First-principles data

| formula | space group | system | theory | remark | result | observed |
|---|---|---|---|---|---|---|
| In2Ga2AlN5 | Imm2 | - | PET-OMAD-S+D3(BJ) (machine-learned potential) | - | heat of formation -0.56 eV atom⁻¹ | - |
| Sb3AlPAs3 | R3m | - | r2SCAN | doubtful: it relaxed to a cell whose proportions differ from the given one's by over 8%; without LO-TO splitting | top zone-centre optical mode 422 1/cm | - |
| TaSi2C3 | P3m1 | - | N12 | - | lowest zone-centre optic mode frequency (negative when imaginary) 81.10 1/cm | - |
| InAl3AsSb3 | Cm | - | PBEsol+D3(BJ) | - | conduction-band effective mass 0.08 m_0 | - |
| Ac2YTl3Te6 | C2/m | -1% biaxial strain in the (010) plane | r2SCAN | - | E_strained − E_unstrained 1.410 meV per atom; average in-plane stress (tensile positive) -0.592 GPa | - |
| NaBeAs | P6_3/mmc | in the NaBeSb lattice | r2SCAN | - | calculated E_gap 1.62 eV | - |
| KNa2Sb | Fm-3m | - | PBEsol | - | calculated E_gap 0.80 eV | band gap = 1.0 eV (cubic, p-type photocathode) |
| CaZn2In | P4/mmm | - | GAM | without LO-TO splitting | top zone-centre optical mode 223 1/cm | - |
| Hf3Ir2Cu | P4/mmm | - | SevenNet-l3i5 (machine-learned potential) | doubtful: it relaxed to a cell whose proportions differ from the given one's by over 8%; without LO-TO splitting | top zone-centre optical mode 138 1/cm | - |
| Cu2ZnSnS4 | P-42c | - | AM05 | - | V/N 19.9 Å^3/atom | Cu2ZnSnS4 (I-4): volume = 20.02 Å³/atom (293 K, diffraction) |
| LiScCuAl | F-43m | - | MS2 | - | heat of formation -0.36 eV atom⁻¹ | - |
| L12 NbRh3 | - | ε_biax = +3% in the (110) plane | r2SCAN | - | lowest zone-centre optic mode frequency (negative when imaginary) 99.72 1/cm | - |